First-principles data

Crystal  Space group  Method  V/N [Å³/atom]  measured
Sc₂WO₆  P4₂/mnm  DFT-r2SCAN  12  -
K₂NaInBi₂  Ibam  r2SCAN+rVV10  36  -
LaTiSbO6  P6322  r2SCAN+U  14  -
MnBi  P6₃/mmc  DFT-r2SCAN  25  -
C15 TiFe2  Fd-3m  DFT-r2SCAN  13  TiFe2 (P63/mmc): volume = 12.89 Å³/atom (diffraction)
NaInSeS  P3m1  r2SCAN+rVV10  22  -
Mn₆Ti₅Ge₇O₃₀  P-1  r2SCAN+U  12  -
Ba2NiTeO6  C2/m  r2SCAN+U  14  Ba2NiTeO6 (R-3m): volume = 13.87 Å³/atom (diffraction)
ScCoBC  P4/nmm  DFT-PBEsol  10  -
ordered In₀.₅Al₀.₅P  Pmn2₁  r2SCAN+rVV10  23  -
ordered Hf₀.₅Ti₀.₅O₂  P-1  DFT-r2SCAN  11  -
LaN  Imm2  r2SCANh  19  LaN (Fm-3m): volume = 18.50 Å³/atom (diffraction)